First-principles data

According to DFT (PBEsol), Ge2Si2TiV (F222, No. 22) has a cell volume per atom of 14 A^3/atom.
According to r2SCAN meta-GGA, Cu_Pd in C15 Laves phase BaPd2 (Fd-3m, No. 227) (substituted fraction x = 1/16) has a lattice constant a of 8.006 Å, a ⟨d⟩ from the doped site to its 6 NNs of 2.744 Å and a change in cell volume per atom of -0.503 %.
According to DFT (PBEsol), Al2InGaO6 (R3) has an elastic constant C44 of 97.82 GPa, a highest Gamma-point phonon wavenumber of the calculated cell of 688.2 cm^-1, an In3GaO6–Al3GaO6 mixing energy (R3 endmembers as reference) of 29.36 meV/atom, a νH of 0.276, a vL (polycrystal) of 7.825 km s⁻¹ and a speed of sound (shear waves, polycrystal) of 4.355 km s⁻¹.
At the r2SCAN meta-GGA level, Ba2ZrSnO6 (barium zirconium tin oxide) (P4/mmm, No. 123) (remark: doubtful) shows a hole eff. mass (directional harmonic avg.) of 1.121 m_0.
At the DFT (PBEsol) level, a neutral Cu vacancy in CuSnF6 (P-1) (32-atom cell) shows an average nearest-neighbor outward relaxation at the defect site of 0.103 Å and a maximum change in position of a host atom of 0.276 Å.
According to vdW-DF, Ge3Si(100) surface (C2/m, No. 12) (H-terminated 19.5 Å slab) has an E_vac − E_CBM of 3.8 eV.
According to DFT (PBE), Ge3N2P6Sn3 (P-6, No. 174) (remark: doubtful: the cell and its end members may not have kept one structure) has a Ge3Sn3N8–Ge3Sn3P8 mixing energy (P-6 endmembers as reference) of -30.70 meV/atom.
According to HSE06@PBE, H6LiNaSi (F-43m, No. 216) has a theoretical Eg^dir of 3.061 eV.
According to r2SCAN+rVV10, a sheet of Hf2SSe3 (Pm) (3 layers) has a me* of 0.39 m_0.
According to PET-OMAD-S (machine-learned potential), GaAlP2 (R3m) has a cell volume per atom of 20 A^3/atom.
At the PBE+D3(BJ) level, TaWS4 (Cm) shows a formation energy from the elements of -1.1 eV/atom.
According to HSE03, a freestanding sheet of PtSSe3Sn (remark: doubtful) has an E_vac − E_VBM of 6.1 eV.
At the PBE+D3 level, monoclinic AlGaO3(100) surface (C2/m, No. 12) (17.7 Å thick layer) shows an E_vac − E_CBM of 3.9 eV.
According to DFT (PBE), the (100) surface of TaNbN2 (Imm2) (5.9 Å film) (remark: doubtful: it includes the strain energy of another functional's geometry) has a surface formation energy of 3.1 J m-2.
According to DFT-LDA, As_Te (6-fold site) in In2Te3 (indium telluride) (R-3m, No. 166) (substituted fraction x = 1/21) (remark: doubtful: it includes the strain energy of another functional's geometry) has a ΔE_sub of 0.8 eV.
At the DFT (PBE) level, the (110) surface of CeS (Fm-3m) (4.0 Å film) shows a surface formation energy of 1.2 J m-2.
According to BLYP, V_Ba^{×} (site 2 of 2) in 4H-BaMnO3 (P63/mmc, No. 194) (supercell of 40 atoms) (remark: not the ground state) has a total magnetization of the cell of 22 μ_B and a largest atomic spin magnetic moment of 2.551 μ_B.
At the DFT (PBE) level, NaTl intermetallic (Pm-3m, No. 221) shows a theoretical electronic band gap of 0.0 eV.
According to MACE-MPA-0 (machine-learned potential), Ti2PdAu intermetallic (Pmm2, No. 25) has a G_Hill of 33.35 GPa and an E_Hill of 93.16 GPa.
According to DFT (PBEsol), α-Fe(001) surface (8.4 Å thick layer) has an E_vac − EF of 4.0 eV. When it is measured, the work function is 4.4 eV ((001) face, approximate value).
According to DFT (PBEsol), the (010) surface of Cd4SeTe3 (Cm) (9.2 Å film) has an E_vac − E_CBM of 4.0 eV.
At the DFT (PBE) level, C_Si^{×} (next to 4 C) in CSi2 (P3m1, No. 156) (supercell of 24 atoms) shows a mean density of states in a window of roughly ±0.4 eV centred on EF of 0.216 states/eV per atom.
At the PBE0 level, AsNb2P(010) surface (Pc, No. 7) (4.8 Å thick layer) shows a theoretical electronic band gap of 0.0 eV.
At the PET-OMAD-S+D3(BJ) (machine-learned potential) level, CsPbCl3 (cesium lead chloride) (Pnma, No. 62) shows a cell volume per atom of 31 A^3/atom. When CsPbCl3 (Pm-3m) is measured, the volume is 35.22 Å³/atom (diffraction).